Calculated properties

DFT (PBE) gives CaCdSn2 (P4/mmm) (+1.2% biaxial strain in the (001) plane) a volume of 26.6 Å³/atom.

SevenNet-0 (machine-learned potential) predicts that Rh2O3(II)-type Ga2O3 (biaxially strained by -2.4% in the (001) plane) has a volume of 9.5 Å³/atom. Measurements on unstrained Ga2O3 (C2/m) find a volume of 10.44 Å³/atom (273 K, diffraction).

MACE-MPA-0 (machine-learned potential) predicts that ZnMgTe2 (P-4m2) has a volume of 32.2 Å³/atom.

DFT (PBE) predicts that Hf2FeAgO6 (R3) has a volume of 12.5 Å³/atom.

SevenNet-l3i5 (machine-learned potential) gives NiTiGe2 (Pmn21) (biaxially strained by -1.5% in the (001) plane) (remark: doubtful: it relaxed to a cell whose proportions differ from the given one's by over 8%) a volume of 14.6 Å³/atom.

PET-MAD-S 1.6 (machine-learned potential) gives NbTiSr2O6 (P4/mmm) (uniaxial [100] strain of +1.5%) a volume of 12.7 Å³/atom.

MACE-MPA-0 (machine-learned potential) gives MgCaOS (Pmmm) a volume of 18.4 Å³/atom.

r2SCAN meta-GGA gives ilmenite-type ZnSiO3 a volume of 9.0 Å³/atom. Experimentally, ZnSiO3 (C2/c) has a volume of 11.05 Å³/atom (diffraction).

DFT (PBE) gives WSe3 (P4/nmm) a volume of 38.0 Å³/atom.

DFT (PBEsol) predicts that SrGaGeH (P3m1) has a volume of 18.6 Å³/atom.

PET-OMat-S (machine-learned potential) gives Al2Pt (I4/mmm) a volume of 15.3 Å³/atom. In the lab, Al2Pt (Fm-3m) shows a volume of 17.20 Å³/atom (diffraction).

revPBE predicts that TiHfN2 (P4/mmm) (biaxially strained by +1% in the (001) plane) has a volume of 11.2 Å³/atom.

PET-OMAD-S (machine-learned potential) gives Na3LiBr4 (P-43m) a volume of 32.0 Å³/atom.

PET-OMAD-S (machine-learned potential) predicts that Pt2Ge3 (Pnma) has a volume of 17.3 Å³/atom.

PBE+D3(BJ) predicts that Re2W2Se7Te (Pm) has a volume of 20.1 Å³/atom.

DFT-LDA predicts that MgCdS2 (P3m1) (at 2 GPa) has a volume of 22.2 Å³/atom.

SevenNet-l3i5+D3(BJ) (machine-learned potential) gives trigonal Te (P3221) (at 0.5 GPa) (remark: doubtful: it relaxed to a cell whose proportions differ from the given one's by over 8%) a volume of 30.8 Å³/atom. Experiment gives Te (P3121) at ambient pressure a volume of 33.94 Å³/atom (diffraction).

r²SCAN+D3(BJ) gives rhombohedral WS2 a volume of 18.0 Å³/atom. Measurements on it find a volume of 17.74 Å³/atom (diffraction).

PET-OMat-S (machine-learned potential) predicts that CrCuInAl (P4mm) (remark: not the ground state) has a volume of 15.4 Å³/atom.

MACE-MPA-0 (machine-learned potential) gives Cr2YKO6 (P-6m2) a volume of 12.1 Å³/atom.

DFT (PBE) gives ScIn7N8 (C2/m) (-2% uniaxial strain along [001]) a volume of 12.7 Å³/atom.

DFT (PBE) predicts that NbMnLi2O4 (Imma) (biaxially strained by +0.75% in the (010) plane) has a volume of 10.2 Å³/atom.

r2SCAN meta-GGA gives AlLaSi (I41md) a volume of 22.9 Å³/atom.

DFT (PBEsol) predicts that NbTiSi4 (Amm2) has a volume of 14.3 Å³/atom.

DFT (PBE) predicts that Hf3WO8 (Cmmm) has a volume of 12.4 Å³/atom.

DFT (PBE) predicts that BiCuCs2I6 (P4/mmm) has a volume of 45.1 Å³/atom.

SevenNet-l3i5+D3(BJ) (machine-learned potential) gives Ga2SeS (P-6m2) a volume of 22.9 Å³/atom.

PET-OMAD-S (machine-learned potential) gives Ga5AlN6 (R3) a volume of 11.2 Å³/atom.

DFT (PBEsol) gives Zr6AlSiC4 (P-6m2) a volume of 15.2 Å³/atom.

DFT (PBEsol) gives rock salt ZnTe a volume of 22.7 Å³/atom. When ZnTe (F-43m) is measured, the volume is 28.08 Å³/atom (diffraction).

DFT (PBEsol) predicts that AlInN2 (P3m1) (uniaxial [1-100] strain of +1.5%) has a volume of 13.0 Å³/atom.

PBE+D3(BJ) predicts that Ga4TeSeS2 (P3m1) (-1% biaxial strain in the (0001) plane) has a volume of 24.1 Å³/atom.